With DFT-PBEsol, we obtain for a (001)-oriented slab of NaTl (about 8 Å thick, with Mg for the outermost Na) a density of states within about 0.2 eV of the Fermi level of 0.690 states/eV per atom.

With DFT-PBEsol, we obtain for Co substituting for Ni (site 1 of 2) in BaHfNi4Al6 [P6/mmm] (1 in 12) a lattice constant a of 5.266 Å, a lattice constant c of 7.933 Å, a mean distance from the doped site to its 6 nearest neighbours of 2.530 Å and a change in volume per atom of -0.169 %.

With PBE+D3(BJ), we obtain for hcp K [P63/mmc] a density of states within about 0.2 eV of the Fermi level of 0.737 states/eV per atom and a mean Fermi velocity of 7.957 10⁵ m/s.

Calculations on an atomically thin sheet of B4N3P [No. 166] (5 layers) with r²SCAN+D3(BJ) (remark: doubtful) yield an ionization potential of 5.95 eV.

Calculations on the (11-20) surface of ZrWTi2C4 [R-3m] (7.8 Å film) with r²SCAN+rVV10 (remark: doubtful: it includes the strain energy of another functional's geometry) yield a surface energy of 3.56 J/m².

With MACE-MPA-0 (machine-learned potential), we obtain for PbCrO4 [No. 65] a volume of 12.2 Å³ per atom. As measured, PbCrO4 (P21/c) has a volume of 14.62 Å³/atom (diffraction).

Calculations on an atomically thin sheet of YCl3 [No. 12] (2 layers) with PBE+D3(BJ) yield an electron affinity of 3.47 eV.

Calculations on ordered Sr0.5Ca0.5 [No. 51] with DFT (LDA) yield a volume of 42.0 Å³ per atom.

Calculations on CuNiZn2Al8 [No. 89] with DFT-PBEsol yield a density of 4.352 g/cm³, a mean distance to the nearest neighbour of 2.503 Å, a lattice constant a of 6.084 Å, a lattice constant c of 4.833 Å, a mean distance from Ni to its 10 nearest neighbours of 2.521 Å and a mean distance from Cu to its 10 nearest neighbours of 2.600 Å.

Calculations on CoCu [P-3m1] with MEAM (force field) yield an elastic constant C44 of 51.55 GPa.

With SCAN, we obtain for Si substituting for C (next to 3 Hf and 3 W) in Hf3WAl2C2 [P3m1] (25% Si) a density of states within about 0.4 eV of the Fermi level of 0.382 states/eV per atom.

Calculations on the Bi_{Ti} defect in rock-salt TiN (1 in 16) with DFT-PBE yield a density of states within about 0.4 eV of the Fermi level of 0.381 states/eV per atom.

With hybrid DFT (HSE06), we obtain for ordered BiSbTe0.25Se2.75 [No. 6] (remark: doubtful: it includes the strain energy of another functional's geometry) an energy of mixing from BiSbTe3 and BiSbSe3 in the C2/m structure of -5.386 meV/atom.

Calculations on the neutral Va_{Ac} defect in AcH2 [No. 225] (48-atom cell) with optB88-vdW yield a density of states within about 0.4 eV of the Fermi level of 0.285 states/eV per atom.

With PBE+D3(BJ), we obtain for ordered InGa0.5Al0.5O3 [No. 146] a hole mass (harmonic mean over directions) of 1.689 m_e and an energy of mixing from In3AlO6 and Ga3AlO6 in the R3 structure of 7.519 meV/atom.

Calculations on the zinc-blende Si0.5Ge0.5(110) surface [No. 216] (7.9 Å film, hydrogen-capped) with DFT-PBE (remark: doubtful: it includes the strain energy of another functional's geometry) yield a surface energy relative to the bulk and H2 molecules of 0.132 J/m².

Calculations on a (001)-oriented slab of CuAl4 (about 12 Å thick ({311} on the underlying cubic axes)) with DFT-PBEsol yield a work function of 4.31 eV.

With DFT-PBEsol, we obtain for the MnP-type PdGe(010) surface [No. 62] (7.1 Å film) a surface energy of 1.37 J/m².

With PET-OMat-S (machine-learned potential), we obtain for In2Al4As3P3 [No. 156] a shear modulus (Hill average) of 34.37 GPa, a Young's modulus (Hill average) of 87.75 GPa, an elastic constant C11 of 111.9 GPa, an elastic constant C12 of 44.35 GPa, an elastic constant C13 of 36.04 GPa and an elastic constant C33 of 133.3 GPa.

With DFT-PBE, we obtain for Na2LiTe3 [No. 63] a density of states within about 0.4 eV of the Fermi level of 0.352 states/eV per atom.

Calculations on an atomically thin sheet of MoReSe4 [No. 8] (1 layer) with DFT (r2SCAN) yield a density of states within about 0.2 eV of the Fermi level of 0.408 states/eV per atom.

With DFT (r2SCAN), we obtain for an atomically thin sheet of ordered MoTe0.75S0.25Se a mean distance to the nearest neighbour of 2.539 Å, a height between the outermost atoms of 3.752 Å, a lattice constant a of 6.771 Å, a lattice constant b of 11.71 Å, a mean distance from S to its 3 nearest neighbours of 2.413 Å and a mean distance from Te to its 3 nearest neighbours of 2.716 Å.

With DFT-PBEsol, we obtain for the TiSiO4(100) surface [No. 12] (8.9 Å film) a surface energy of 1.08 J/m².

With DFT (r2SCAN), we obtain for Fe6CoPdNi2 [P4mm] a density of states within about 0.4 eV of the Fermi level of 0.699 states/eV per atom, a spin polarisation near the Fermi level of -64.20 % and a largest spin moment on one atom of 3.165 μB.

Calculations on the Ni3Sn(100) surface [No. 59] (10.5 Å film) with DFT (LDA) (remark: doubtful) yield a density of states within about 0.2 eV of the Fermi level of 0.913 states/eV per atom.

With DFT-PBE, we obtain for Bi2Se2S [No. 62] a computed band gap of 1.18 eV.

Calculations on the Bi_{Sn} defect (next to 6 S) in ordered SnS1.75Te0.25 [No. 160] (1 in 8) with DFT-PBE (remark: doubtful: it includes the strain energy of another functional's geometry) yield a substitution energy of 1.09 eV.

With WC, we obtain for Sr2AlIn3S8 [Pm] a mean electron effective mass of 0.29 electron masses.

Calculations on Zr2IrAuSn2 [No. 160] with DFT (LDA) yield a volume of 21.2 Å³ per atom.

With MACE-MPA-0 (machine-learned potential), we obtain for L12 LiAl3 a formation energy of -0.09 eV per atom.

Calculations on Si substituting for Al in AlB2P3 [P3m1] (1 in 4) with PET-OMat-S (machine-learned potential) yield a substitution energy of 0.37 eV.

Calculations on the Ni3Pd(100) surface [No. 59] (4.2 Å film) with DFT-PBE yield a net magnetic moment of 0.60 μB per atom.